Calculated properties

antifluorite PbMg2, under 4 GPa
functional: GGA-PBEsol
volume: 24.3 Å³ per atom
observed: PbMg2 (Fm-3m) at ambient pressure: volume = 26.62 Å³/atom (diffraction)

AlAgSSe (R3m, No. 160), (0001) in-plane biaxial strain of +3%
functional: GGA-PBE
lowest optical phonon at the zone centre (negative if imaginary): 49.94 cm⁻¹